Computed values

1. Cu3Au-type Ag3Au: HSE06 softest optical mode frequency at q = 0 (negative if unstable) 96.22 cm⁻¹
2. In3P2As (C222): PET-OMAD-S+D3(BJ) (machine-learned potential) v_t (polycrystal) 2.365 km s⁻¹, θ_D from elastic constants 267.3 K
3. Ga4SiO8 (C2/m, #12), biaxial ε_∥ = +4.5%, (001) plane: PET-OMAD-S (machine-learned potential) E_strained − E_unstrained 41.01 meV/atom, half-trace of the in-plane stress tensor (compression negative) 13.42 GPa
4. GaNi2Zr3 (P4/mmm, #123): AM05+SOC D(E) averaged from about 0.2 eV below to about 0.2 eV above E_F 0.873 states/eV per atom
5. Be2STe (I-42d, #122): PET-OMat-S (machine-learned potential) softest optical mode frequency at q = 0 (negative if unstable) 123.0 cm⁻¹
6. In4As3N (Pm-3m, #221): HISS (remark: doubtful: the cell and its end members may not have kept one structure) ΔE_mix vs. Fm-3m InN and Fm-3m InAs 355.6 meV/atom
7. AlCuMo (Imma, #74): MACE-MPA-0 (machine-learned potential) mean atomic volume 13.6 Å³/atom
8. CoNbGe (P63mc, #186): PBEsol+DMFT largest lasting magnetic moment of any d shell in the paramagnetic regime 0.063 μB, maximum short-time (τ = 0) d-shell moment 1.717 μB, m*/m_band 1.255
9. 4H-SiC (P63mc, #186), biaxial ε_∥ = -1.2%, (0001) plane: PBEsol+D3(BJ) mean atomic volume 10.0 Å³/atom; vs measured: unstrained SiC (R3m): volume 10.34 Å³/atom (diffraction)
10. Mg4Rb2KCsP4 (I4mm, #107): HSE06 ΔE_f -0.71 eV atom⁻¹
11. PbGe9Si2 (P3m1, #156): GFN1-xTB (tight binding) mean atomic volume 25.1 Å³/atom
12. Y2ZrAl6 (P6/mmm): PBEsol+SOC D(E) averaged from about 0.2 eV below to about 0.2 eV above E_F 0.329 states/eV per atom
13. Fe5Ni (P2/m, #10): BEEF-vdW net spin moment 2.25 μB/atom
14. FePdOTe (P4/nmm, #129), 1.5 GPa: HSE06 calculated energy gap 0.00 eV
15. LiS (P-1): HSE06 theoretical density 1.820 g/cm3, mean distance to the closest neighbouring atom 2.278 Å, length of lattice vector a 4.141 Å, unit-cell parameter c 5.033 Å, avg. NN distance at the S site (7 neighbors) 2.549 Å
16. IrNaS2 (R3m, #160): HSE06 calculated lowest direct band-gap energy E_dir 2.153 eV
17. BiYK2SeS3 (Pm, #6): PET-OMat-S (machine-learned potential) shear modulus (VRH average) 24.02 GPa, Hill Young's modulus E_H 59.56 GPa, highest Γ-point phonon frequency of the simulation cell 242.7 cm⁻¹, ΔE_mix vs. P2/m K2YBiS4 and P2/m K2YBiSe4 7.27 meV/atom, ν_VRH 0.240, longitudinal wave speed c_L in a polycrystal 4.136 km s⁻¹
18. CdSnSe2 (P63mc, #186): HSE06 calculated lowest direct band-gap energy E_dir 1.709 eV
19. LuAl (Pm-3m): r²SCAN-L mean atomic volume 21.2 Å³/atom
20. CaCu2Zn2 (I4/mmm): OFR2 D(E) averaged from about 0.2 eV below to about 0.2 eV above E_F 0.428 states/eV per atom
21. PtSrBaO3 (C2/m, #12): LDA (remark: doubtful: it includes the strain energy of another functional's geometry) ΔE_f -2.36 eV atom⁻¹
22. In5NP4 (Imm2, #44): PET-MAD-S 1.6 (machine-learned potential) (remark: without LO-TO splitting) top zone-centre optical mode 501 cm⁻¹
23. Fr4Au4Se3S (Imm2), at 3 GPa: r2SCAN (remark: without LO-TO splitting) top zone-centre optical mode 336 cm⁻¹
24. SnAuZr4C2 (P-6m2, #187): LDA (remark: doubtful: it includes the strain energy of another functional's geometry) ΔE_f -0.80 eV atom⁻¹